At the DFT-r2SCAN level, Y2Zn3 intermetallic (Cmcm) shows a magnetic moment of 0.1 μ_B/atom.
When CeSb (Fm-3m) is measured, the saturation moment per atom is 1 μB (field-aligned paramagnetic phase above the 1/3 plateau, single crystal, SQUID magnetometry). At the r2SCAN+rVV10 level, CeSb (Fm-3m) shows a magnetic moment of 0.0 μ_B/atom.
At the r2SCAN+U level, CsK2WF6 (P21/c) shows a magnetic moment of 0.3 μ_B/atom.
At the DFT-r2SCAN level, the copper ruthenium oxide Cu3Ru4O12 (Im-3) shows a magnetic moment of 0.4 μ_B/atom.
At the DFT-r2SCAN level, La2Ir3PtSn4 intermetallic (P-4m2) shows a magnetic moment of 0.0 μ_B/atom.
At the r2SCAN+rVV10 level, C30H24Cl2CuN4O2 (P-1) shows a magnetic moment of 0.0 μ_B/atom.
At the DFT-r2SCAN level, MgRhGa intermetallic (I4mm) shows a magnetic moment of 0.1 μ_B/atom.
At the r2SCAN+rVV10 level, the potassium strontium neptunium chloride K2SrNpCl8 (P2/m) shows a magnetic moment of 0.2 μ_B/atom.
At the r2SCAN+U level, TiVO4 (P21/c) shows a magnetic moment of 0.2 μ_B/atom.
According to r2SCAN+U, Na4CuTeO6 (C2/c) has a magnetic moment of 0.1 μ_B/atom.
At the DFT-r2SCAN level, Ni14CuIn intermetallic (Amm2) shows a magnetic moment of 0.6 μ_B/atom.
At the r2SCAN+rVV10 level, the mercury uranium fluoride Hg3UF6 (P-31m) shows a magnetic moment of 0.1 μ_B/atom.
At the DFT-r2SCAN level, the cobalt ruthenium antimonide CoRuSb4 (P2/m) shows a magnetic moment of 0.0 μ_B/atom.
At the DFT-r2SCAN level, the zirconium cobalt silicide Zr2CoSi2 (C2/m) shows a magnetic moment of 0.0 μ_B/atom.
According to r2SCAN+rVV10, the rubidium thallium iridium chloride RbTlIrCl6 (P312) has a magnetic moment of 0.0 μ_B/atom.
According to DFT-r2SCAN, Y11Mg9Ag4 (Cmmm) has a magnetic moment of 0.0 μ_B/atom.
According to DFT-r2SCAN, BaNiIO6 (P312) has a magnetic moment of 0.1 μ_B/atom.
According to DFT-r2SCAN, Ba6Ga5O (R-3c) has a magnetic moment of 0.1 μ_B/atom.
According to DFT-r2SCAN, Mn3CoPd12 intermetallic (P4/mmm) has a magnetic moment of 1.1 μ_B/atom.
At the r2SCAN+rVV10 level, C12H8CuN6O7 (C2/c) shows a magnetic moment of 0.0 μ_B/atom.
According to r2SCAN+U, the radium iron americium oxide RaFe2AmO5 (P4/nmm) has a magnetic moment of 0.1 μ_B/atom.
According to r2SCAN+U, the strontium titanium molybdenum oxide Sr3TiMo2O9 (C2) has a magnetic moment of 0.0 μ_B/atom.
At the r2SCAN+U level, Mn2Fe3W(PO4)6 (R3) shows a magnetic moment of 0.1 μ_B/atom.
According to r2SCAN+U, NaMn2Al5O12 (Pbam) has a magnetic moment of 0.0 μ_B/atom.